Simulation summary

| Compound | Space group | Case | Functional | Remark | Result | observed |
|---|---|---|---|---|---|---|
| rock-salt RbBr | Fm-3m | - | DFT (r2SCAN) | without LO-TO splitting | highest optical phonon frequency at Γ 88 cm⁻¹ | RbBr (Fm-3m): highest zone-centre phonon = 88 cm⁻¹ (film, far-infrared transmission) |
| GeHf5N8 | Pm, no. 6 | - | SevenNet-0 (machine-learned potential) | without LO-TO splitting | highest optical phonon frequency at Γ 769 cm⁻¹ | - |
| CsAsO2 | P6_3/mmc, no. 194 | - | MACE-MPA-0 (machine-learned potential) | - | compression modulus 69 GPa | - |
| FeB-type TiB | - | -0.8% biaxial strain in the (001) plane | PET-OMAD-S (machine-learned potential) | - | cell volume per atom 10.3 Å3/atom | unstrained TiB (Pnma): volume = 10.67 Å³/atom (diffraction) |
| ordered Mg0.375Zn0.625O | P3m1, no. 156 | +3% shear strain between [11-20] and [0001] | HSE06@PBE | - | calculated E_g 3.13 eV | - |
| MgZnF4 | P-421m | +2% biaxial strain in the (001) plane | DFT (PBE) | - | ε_zz (z normal to the (001) plane) -1.445 % | - |
| Zr4ZnMgO10 | Amm2, no. 38 | - | DFT (LDA) | - | E_form -3.54 eV atom⁻¹ | - |
| SnGeSi2O8 | Pmmm, no. 47 | - | DFT (PBEsol) | - | hole conductivity effective mass (directional harmonic mean) 1.410 m0 | - |
| Co3RuSi8 | C2/m, no. 12 | at 6 GPa | revTPSS | - | calculated E_g 0.00 eV | - |
| AlGa2Sc2N5 | R3m, no. 160 | - | MACE-MPA-0 (machine-learned potential) | - | lowest zone-center optical phonon frequency (negative if imaginary) 87.86 cm⁻¹ | - |
| MoWSe2Te2 | P3m1, no. 156 | +6.75% shear strain between [11-20] and [0001] | SevenNet-0+D3(BJ) (machine-learned potential) | - | E_strain 3.394 meV per atom; tangential stress 0.660 GPa | - |
| In5AlP6 | P3m1 | - | PET-MAD-S 1.6 (machine-learned potential) | - | E_form -0.41 eV atom⁻¹ | - |
| AlSb | - | -4.5% biaxial strain in the (001) plane | r2SCAN+rVV10 | - | hole conductivity effective mass (directional harmonic mean) 0.205 m0; E_strain 35.80 meV per atom; avg. in-plane stress (+ = tension) -4.578 GPa | unstrained AlSb (F-43m): hole mass = 0.4 m_e |
| Al6Se7 | P2_1/m, no. 11 | - | AM05 | doubtful: it includes the strain energy of another functional's geometry | E_form -0.60 eV atom⁻¹ | - |
| In3Ag3Sb2 | Pmm2, no. 25 | - | MACE-MPA-0 (machine-learned potential) | - | E_form 0.04 eV atom⁻¹ | - |
| AlB3N2P2 | R3m | at 6 GPa | DFT (PBEsol) | - | cell volume per atom 9.7 Å3/atom | - |